With CCSD(T)//ωB97X-D3(BJ), we obtain for the gas-phase dissociation SiF2(OMe) → SiF2 + OCH3 (remark: not checked against measurements) a BDE at 0 K of 2.88 eV. Calculations on a 5-layer stack of WS2 in AbA CaC BcB CaC AbA stacking (sites lettered from the bottom, anions in capitals) with HSE06 on r2SCAN+rVV10 geometries (remark: not checked against measurements) yield a calculated band gap of 1.7 eV. With PBE0-D3(BJ), we obtain for the gas-phase reaction NiCl2 + H2 → NiHCl + HCl (remark: not checked against measurements) a ΔH_rxn at 298 K of 135.6 kJ/mol and a reaction entropy at 298 K and 1 bar of 40 J/(mol K). When undoped MoP (P-6m2) is measured, the band gap is 0 eV (a metal, no gap). Calculations on a suspended 0.48 nm diameter [0001]-oriented nanowire of hexagonal MoP (P-6m2, No. 187) (4 atoms per repeat, as Mo2P2) with RPBE on rescaled r2SCAN geometries (remark: partly reconstructed from the ideal cut) yield a calculated bandgap of 0.38 eV. With DFT (r2SCAN), we obtain for an O atom (bonded to 1 In and 2 Ga; 3.21 Å from the defect) at an O vacancy holding one H (charge -1; as H on metal; the missing O was bonded to 1 In and 2 Ga; nearest metals Ga at 1.9 Å, In at 2.0 Å, Ga at 2.4 Å, Ga at 3.4 Å and Ga at 3.6 Å) in amorphous In-Ga-O with In:Ga = 1:5 (remark: not checked against measurements; a learned potential made the glass; metals trap two of the electrons, and in HSE06 such forms are almost never as stable as charge +1; without the cell's charged background, about 0.2 eV higher per unit of positive charge; with the core hole its sign may differ) a ΔEB(O 1s, initial state) with respect to the pristine-film O average of 0.54 eV and an O 1s binding energy shift in the initial-state approximation, relative to the same atom without the defect of -0.06 eV. Calculations on one He atom in densified SiO2 glass (at one cell's lowest site, centred 2.76 Å from the nearest atom of the undisturbed glass, closest contact He to O 2.78 Å, at rest) with r2SCAN+rVV10 (remark: the glass is a bond-switching model) yield a helium partial charge from Bader analysis of -0.01 e, a max. glass-atom displacement of 0.02 Å and an energy cost of deforming the glass of 0.00 eV. Calculations on Al(CH3)2Cl adsorbed on Al-terminated γ-TiAl(110) with optB88-vdW//rev-vdW-DF2 (remark: the same calculation in rev-vdW-DF2 missed its lab check) yield an adsorption energy (negative values indicate binding) of -1.29 eV and a reaction energy to form it from solid aluminum and gaseous CH4, HCl and H2 of -1.36 eV. With HISS, we obtain for O2 as a molecular interstitial in an amorphous oxide with cation composition In:Zn = 5:1 (at a site beside a void where it rests at charge 0 as a triplet O2 molecule, with O bonded to no metal, and O bonded to no metal) (remark: a learned potential made the glass; not checked against measurements, and a related check on crystals missed; one site in one model; includes a lasting rearrangement of the glass) a (-1/0) defect level below the bottom of the conduction band of 1.00 eV and a (-2/-1) defect level below the bottom of the conduction band of 0.98 eV. Calculations on 9R Li (R-3m, No. 166) (r2SCAN structure) with LAK yield a G/A (ballistic) across (0001) of 0.784 ×10¹⁵ S/m², a G/A (ballistic) across (10-10) of 0.752 ×10¹⁵ S/m², a G/A (ballistic) across (11-20) of 0.777 ×10¹⁵ S/m² and a G/A (ballistic) across (10-11) of 0.752 ×10¹⁵ S/m². Calculations on the gas-phase ligand-exchange reaction WOCl4 + BH3 → WH(O)Cl3 + BH2Cl with collision theory for hard spheres 5 Å across (remark: not checked against measurements; no saddle was found, and the real rate may be far lower) yield a log10 of an upper bound on the high-pressure-limit rate coefficient in cm³ molecule⁻¹ s⁻¹ at 100 °C of -9.2, a log10 of an upper bound on the high-pressure-limit rate coefficient in cm³ molecule⁻¹ s⁻¹ at 200 °C of -9.2, a log10 of an upper bound on the high-pressure-limit rate coefficient in cm³ molecule⁻¹ s⁻¹ at 300 °C of -9.1 and a log10 of an upper bound on the high-pressure-limit rate coefficient in cm³ molecule⁻¹ s⁻¹ at 400 °C of -9.1. With PBEsol on r2SCAN+rVV10 geometries, we obtain for a wurtzite AlN(0001) film sandwiched between two Ag(111) electrodes under short-circuit boundary conditions (8 cation planes thick, fcc Ag strained to fit the film, abrupt single-domain model) (remark: not checked against measurements; the electrode is strained by up to 5.3%; an electrode reconstructed) an Ez in the film (+z along the out-of-plane polarization) of -6.7 MV/cm. Calculations on the reaction Al(N(CH3)2)(EtCp)* → Al(EtCp)* + N(CH3)2* on Al/Ni-terminated NiAl(110) with harmonic transition-state theory on r2SCAN+rVV10//rev-vdW-DF2 (remark: the same calculation in rev-vdW-DF2 missed its lab check on barriers) yield a log10 kf(200 °C) in s⁻¹ of 5.1, a log10 kf(300 °C) in s⁻¹ of 6.4, a log10 kf(400 °C) in s⁻¹ of 7.4 and a common logarithm of the rate constant of the back reaction in s⁻¹ per site, at 300 °C and unit coverages of 9.2. Calculations on Rh(CH3C(O)CHC(CH2)O)(acac) adsorbed on Rh(111) (acac: acetylacetonate) with rev-vdW-DF2 yield a nearest-neighbour distance from adsorbate Rh to surface Rh of 2.68 Å, a smallest bond length between C of the adsorbate and Rh of the surface of 2.12 Å, a smallest bond length between O of the adsorbate and Rh of the surface of 2.17 Å, a length of the longest C-C bond within the adsorbed species of 1.52 Å, a max. Rh-O bond length (adsorbate) of 2.07 Å and a max. C-O bond length (adsorbate) of 1.39 Å. With r2SCAN+rVV10, we obtain for a Pbcn HfO2 (110) slab in vacuum (4 cation layers) (indexed on a 4.9 × 5.7 × 5.2 Å cell, with 2 H2O taken up on each face per 39 Å² cell) (remark: not checked against measurements) a surface stress f along the 5.20 Å cell axis (f > 0 for tension) of -0.37 N/m, a surface stress τ transverse to the 5.20 Å unit-cell edge (τ > 0 tensile) of 0.34 N/m and an absolute in-plane shear surface stress parallel to the 5.20 Å cell edge of 0.02 N/m. Calculations on an O atom (bonded to S, and to Ti of the surface) of intact adsorbed MeSO3H on bare, unpassivated (100) TiN (coverage 0.86 per nm²) with RPBE ΔSCF on r2SCAN+rVV10 geometries (remark: not checked against measurements; at best metastable, as a reacted form is lower) yield a core-level O 1s binding-energy shift (relative to O bonded to S in gaseous MeSO3H, after adding the adsorbate-free surface's work function) of -1.77 eV. With HSE06 ΔSCF on r2SCAN geometries, we obtain for an In atom (with a share of the trapped electrons; neighbours O at 2.13, 2.18, 2.20 and 2.26 Å; nearest metal Ga at 2.65 Å; 4.54 Å from the defect) at interstitial H (charge -1; as a hydroxyl; nearest metals Ga at 2.4 Å, In at 2.4 Å, Ga at 2.6 Å, Ga at 2.7 Å and Ga at 3.3 Å) in amorphous InGaZnO_x (In/Ga/Zn molar ratio 1/4/1) (remark: not checked against measurements; a learned potential made the glass; metals trap two of the electrons, and in HSE06 such forms are almost never as stable as charge +1; includes a lasting rearrangement of the glass; without the cell's charged background, about 0.2 eV higher per unit of positive charge) a ΔEB(In 3d) with respect to the pristine-film In average of -0.61 eV.